Computed values

Sc3Zn (Pm-3m, no. 221) by r²SCAN → mean atomic volume 21.2 Å^3/atom
tetragonal PbTiO3 (P4mm) by GGA-PBEsol → mean atomic volume 12.6 Å^3/atom; vs observed: volume = 12.66 Å³/atom (90 K, diffraction)
MnNi2TiO6 (R3) by PET-OMat-S (machine-learned potential) → mean atomic volume 10.1 Å^3/atom
SbI4 (Imma) by vdW-DF → mean atomic volume 47.3 Å^3/atom
Ge2SnSiO8 (Pm, no. 6), (001)-plane biaxial strain: +1% by GGA-PBEsol → mean atomic volume 9.8 Å^3/atom
ilmenite CdTiO3 (R-3, no. 148) by PET-OMAD-S+D3(BJ) (machine-learned potential) → mean atomic volume 11.5 Å^3/atom; vs observed: volume = 11.85 Å³/atom (diffraction)
CdZnSn2O6 (R3, no. 146), uniaxial strain ε = +0.75% along [0001] by GGA-PBEsol → mean atomic volume 12.1 Å^3/atom
AlBP2 (P-6m2, no. 187) by r2SCAN+D3(BJ) (remark: doubtful: it relaxed to a cell whose proportions differ from the given one's by over 8%) → mean atomic volume 20.9 Å^3/atom
ZrTiO4 (C2/m, no. 12) by GGA-PBEsol → mean atomic volume 13.3 Å^3/atom
Sr2HfTiO6 (P4/mmm, no. 123), 9 GPa by MACE-MPA-0 (machine-learned potential) → mean atomic volume 12.6 Å^3/atom
Ag5PS4I2 (Amm2, no. 38), (001)-plane biaxial strain: +2% by PET-OMat-S (machine-learned potential) → mean atomic volume 25.1 Å^3/atom
Pt4TiSi3 (Pm, no. 6), (010)-plane biaxial strain: -0.8% by GGA-PBEsol → mean atomic volume 15.3 Å^3/atom
ZrO2 (P4_2/nmc, no. 137), uniaxial strain ε = +3% along [110] by rigid-ion Morse (force field) (remark: doubtful) → mean atomic volume 11.2 Å^3/atom; vs observed: unstrained ZrO2 (P42/nmc): volume = 11.16 Å³/atom (diffraction)
TaNbCN (Pm, no. 6) by GGA-PBEsol → mean atomic volume 13.3 Å^3/atom
CoPt (Pm-3m) by PW91 → mean atomic volume 13.7 Å^3/atom; vs observed: CoPt (P4/mmm): volume = 13.34 Å³/atom (diffraction)
KAuSeO6 (P312, no. 149), 4 GPa by GGA-PBE → mean atomic volume 14.3 Å^3/atom